Ta₂Si₃C₅ (P3m1) was studied in WC, where its electronic DOS in a window of about ±0.2 eV centered on the Fermi energy equals 0.220 states/eV per atom.
W₃GeSi₅ (Fmm2) was studied in PBEsol (remark: doubtful), where its electronic DOS in a window of about ±0.2 eV centered on the Fermi energy equals 0.108 states/eV per atom.
Ni₈CN (Fm3̄m) (fixed Fe₈CN cell) was studied in r2SCAN, where its electronic DOS in a window of about ±0.2 eV centered on the Fermi energy equals 1.468 states/eV per atom, its spin polarization near EF equals -74.59 % and its maximum local spin moment equals 0.852 Bohr magnetons.
ordered AlP₀.₅As₀.₂₅Sb₀.₂₅ (Pmm2) (uniaxially strained by -1.5% along [001]) was studied in PBE, where its strain energy equals 1.213 meV per atom and its uniaxial tensile stress (negative in compression) equals -1.076 GPa.
Within PET-OMAD-S (machine-learned potential), ScBN2 (P4/mmm) is found to have a lowest optical-branch frequency at the BZ center (negative for an imaginary mode) of -720.4 cm-1.
Within PBE, LuCu6Al6 (Immm) (-0.8% biaxial strain in the (001) plane) is found to have a volume per atom of 14 Å^3/atom.
Within r²SCAN+D3(BJ), WSTe (P6̄m2) is found to have a volume per atom of 21 Å^3/atom.
h-BN (P6₃/mmc) (at p = 1.5 GPa) was studied in rev-vdW-DF2, where its theoretical smallest valence-to-conduction band gap at the same k-point equals 3.367 eV. As measured, BN (hexagonal (layered), P63/mmc) has a smallest direct gap of 6.42 eV (film, 300 K, photocurrent excitation spectroscopy).
Within LDA (VWN), ordered SnSe₀.₂₅S₀.₇₅ (Pm) is found to have an orientationally averaged effective hole mass (harmonic average) of 0.344 m_e.
Ge2SSe (Pmmn) was studied in PBEsol, where its lowest optical-branch frequency at the BZ center (negative for an imaginary mode) equals -85.96 cm-1.
body-centered cubic W was studied in WC, where its volume per atom equals 16 Å^3/atom. In the lab, it shows a volume of 15.85 Å³/atom (diffraction).
Within PBE0, Sc₃GaO₆ (R3) (fixed In₃GaO₆ cell) is found to have a theoretical smallest valence-to-conduction band gap at the same k-point of 6.226 eV.
zinc-blende ZnS ((111) in-plane biaxial strain of +0.5%) was studied in PBE0@PBE, where its theoretical smallest valence-to-conduction band gap at the same k-point equals 4.001 eV. Measurements on unstrained ZnS (zinc blende, F-43m) find a band gap of 3.7 eV.
Within AM05, Ag2PbAsI (P3m1) (-1.5% biaxial strain in the (0001) plane) is found to have a theoretical smallest valence-to-conduction band gap at the same k-point of 0.670 eV.
ordered CdS₀.₆Se₀.₄ (R3m) was studied in PET-OMat-S (machine-learned potential), where its volume per atom equals 28 Å^3/atom.
Within PBEsol, PtSTe (F4̄3m) is found to have a Hill-averaged shear modulus GH of 22.17 GPa, a VRH-averaged elastic modulus E of 57.35 GPa, a second-order elastic constant C11 of 66.33 GPa, a second-order elastic constant C12 of 36.28 GPa and a second-order elastic constant C44 of 28.78 GPa.